Task: estimate the MS2 result for calcite-type manganese carbonate.
Answer: largest atomic spin magnetic moment 4.551 μB
In the lab, MnCO3 (R-3c) shows an ordered moment of 5 μB (calcite, for Mn).

Task: estimate the DFT (r2SCAN) result for AgCrO$_{2}$ (silver chromite) (C2/m, No. 12).
Answer: largest atomic spin magnetic moment 2.666 μB

Task: estimate the LDA+U result for BaMnF$_{4}$ (barium manganese fluoride) (Cmc2$_{1}$, No. 36) (moments aligned ferromagnetically).
Answer: largest atomic spin magnetic moment 4.540 μB
In experiments on BaMnF4 (Cmc21), the ordered moment is 4.8 μB (for Mn, neutron diffraction).

Q: What does PBE+U give for Na2Gd2Ti3O10 (I4/mmm)?
A: The largest atomic spin magnetic moment is 6.840 μB.

Task: estimate the TPSS result for perovskite thallium manganese fluoride (+2.25% uniaxial strain parallel to [001]).
Answer: largest atomic spin magnetic moment 4.489 μB
When unstrained TlMnF3 (Pm-3m) is measured, the ordered moment is 4.9 μB (for Mn, neutron powder diffraction).

Q: What does DFT (PBE) give for Ti$_{5}$V$_{2}$Ag$_{21}$ (P-3m1, No. 164)?
A: The largest atomic spin magnetic moment is 2.650 μB.

Q: What does PBE+U give for Y$_{2}$CrNiO$_{6}$ (P2$_{1}$/c, No. 14)?
A: The largest atomic spin magnetic moment is 2.600 μB.

Task: estimate the PBE+U result for MnIn2O4 (Fd-3m) (+1.5% biaxial strain in the (001) plane).
Answer: largest atomic spin magnetic moment 4.701 μB

Task: estimate the PBE+U result for Ba2NiSeO6 (Fm-3m).
Answer: largest atomic spin magnetic moment 1.800 μB

Task: estimate the PBE+U result for KFeTe$_{2}$ (C2/c, No. 15) (biaxially strained by +3% in the (010) plane, cell otherwise fixed).
Answer: largest atomic spin magnetic moment 3.543 μB

Q: What does DFT (PBEsol) give for Sr$_{2}$MnVO$_{6}$ (P4/mmm, No. 123) (at a pressure of 4 GPa) (remark: doubtful)?
A: The largest atomic spin magnetic moment is 2.630 μB.

Q: What does DFT (PBE) give for MnCr$_{2}$O$_{4}$ (manganese chromite) (I4$_{1}$md, No. 109)?
A: The largest atomic spin magnetic moment is 3.728 μB.

Q: What does DFT-LDA give for Co$_{3}$GeSnS$_{2}$ (R-3m, No. 166) (moments aligned ferromagnetically) (remark: doubtful: the smearing may have much effect on the result)?
A: The largest atomic spin magnetic moment is 0.000 μB.

Q: What does DFT (PBEsol) give for Al$_4$FeHgSe$_8$ (F$\bar{4}$3m)?
A: The largest atomic spin magnetic moment is 3.232 μB.

Task: estimate the vdW-DF-cx result for K$_{2}$NiF$_{4}$ (potassium tetrafluoronickelate(II)) (I4/mmm, No. 139).
Answer: largest atomic spin magnetic moment 1.685 μB
Experimentally, it has an ordered moment of 2 μB (K2NiF4 type, for Ni).

Task: estimate the LAK result for mawbyite (H$_{2}$PbFe$_{2}$As$_{2}$O$_{10}$).
Answer: largest atomic spin magnetic moment 4.213 μB

Task: estimate the r²SCAN0 result for CoCl2 (C2/m) (on the lattice of MnCl2).
Answer: largest atomic spin magnetic moment 2.743 μB
Measurements on unstrained CoCl2 (rhombohedral, R-3m) find an ordered moment of 3.1 μB (for Co, neutron diffraction).

Q: What does SCAN give for MnSe (I-4m2) (+1% biaxial strain in the (110) plane)?
A: The largest atomic spin magnetic moment is 4.178 μB.

Q: What does DFT (PBE) give for Fe$_{6}$AgP$_{4}$ (P-6m2, No. 187)?
A: The largest atomic spin magnetic moment is 1.030 μB.

Task: estimate the rev-vdW-DF2 result for Ge$_{2}$TiSbTe$_{5}$ (P3m1, No. 156) (-2% uniaxial strain parallel to [11-20]).
Answer: largest atomic spin magnetic moment 0.792 μB, energy relative to the unstrained structure 2.194 meV per atom and uniaxial stress σ (positive in tension) -1.131 GPa

Q: What does PBE+U give for LiAgCoF$_{4}$ (P2, No. 3)?
A: The largest atomic spin magnetic moment is 2.790 μB.

Task: estimate the PBE+U result for CsCoNO$_{4}$ (Pna2$_{1}$, No. 33).
Answer: largest atomic spin magnetic moment 2.660 μB

Q: What does DFT (PBE) give for InBiFe$_{2}$O$_{6}$ (R3, No. 146)?
A: The largest atomic spin magnetic moment is 3.575 μB.

Task: estimate the PBE+U result for VReO$_{3}$F$_{2}$ (Cmcm, No. 63).
Answer: largest atomic spin magnetic moment 2.520 μB

Task: estimate the DFT (PBEsol) result for CdFeSe$_{2}$ (Cm, No. 8).
Answer: largest atomic spin magnetic moment 2.961 μB

Task: estimate the r²SCAN+rVV10 result for NiN6H12O4 (C2/m).
Answer: largest atomic spin magnetic moment 1.571 μB

Task: estimate the DFT (PBEsol) result for CdMnSeTe (R3m, No. 160) (AFM stacking of FM (10-11) layers).
Answer: largest atomic spin magnetic moment 4.155 μB and total energy relative to the ferromagnetically initialized calculation -102.1 meV per Mn atom

Task: estimate the DFT (r2SCAN) result for NaTlCr$_{4}$O$_{8}$ (Pmmn, No. 59).
Answer: largest atomic spin magnetic moment 2.870 μB

Task: estimate the DFT (r2SCAN) result for LiNi$_{2}$O$_{2}$F (P4/nmm, No. 129).
Answer: largest atomic spin magnetic moment 1.610 μB

Task: estimate the DFT (r2SCAN) result for Ba$_{3}$MnRhO$_{6}$ (C2/c, No. 15).
Answer: largest atomic spin magnetic moment 3.760 μB

Task: estimate the DFT (r2SCAN) result for NaLa$_{4}$MnO$_{8}$ (Cmmm, No. 65).
Answer: largest atomic spin magnetic moment 3.590 μB

Task: estimate the DFT (r2SCAN) result for TiCrN$_{2}$ (P-6m2, No. 187) (at a pressure of 4 GPa) (remark: doubtful: differences from other cells or methods may come from unequal k-meshes, smearings or other settings).
Answer: largest atomic spin magnetic moment 1.415 μB